MgSb2Se4 in C2/m by r²SCAN+rVV10 → B0 28 GPa
CdSnSbP in Cc by r²SCAN+rVV10 → B0 55 GPa
ZrFe4Si2 in Pnnm by r²SCAN → B0 149 GPa
ScIrSb in F-43m by r²SCAN → B0 136 GPa
L12 ScPt3 in Pm-3m by r²SCAN → B0 219 GPa
MgTi4N2 in Cmcm by r²SCAN → B0 154 GPa
BaCa2(AsO4)2 in R-3 by r²SCAN → B0 88 GPa
CaCu3S3 in R-3 by r²SCAN → B0 71 GPa
Ta6Nb5 in C2/m by r²SCAN+rVV10 → B0 193 GPa
Sr2Pt2Cd in Immm by r²SCAN+rVV10 → B0 73 GPa
LiCo8O16 in P-1 by r²SCAN+U+rVV10 → B0 78 GPa
TmMn6Ge6 in P6/mmm by r²SCAN → B0 136 GPa
ordered MgTe0.75Se0.25 in Pmm2 by r²SCAN+rVV10 → B0 41 GPa
ordered Mg0.8Cd0.2S in R3m by r²SCAN → B0 60 GPa
Ga2Ge2Se5 in Pna21 by r²SCAN → B0 27 GPa
Zn5In2S8 in I-4m2 by r²SCAN → B0 59 GPa
Zr4GaGe7 in Pmm2 by r²SCAN → B0 117 GPa
Y2Ti2O7 in P21/c by r²SCAN → B0 110 GPa [measured: Y2Ti2O7 (Fd-3m): bulk modulus 204 GPa (high-pressure X-ray diffraction)]
Ag2MgSiTe4 in I-4 by r²SCAN+rVV10 → B0 46 GPa
Rb2PdF6 in Fm-3m by r²SCAN → B0 20 GPa
Y3MnNi8 in R3m by r²SCAN → B0 134 GPa
ErFe2Ge2 in I4/mmm by r²SCAN → B0 117 GPa
ordered Mg0.25Hg0.5Zn0.25Se in I-4 by r²SCAN+rVV10 → B0 56 GPa
YMnW2O8 in P-1 by r²SCAN+U → B0 139 GPa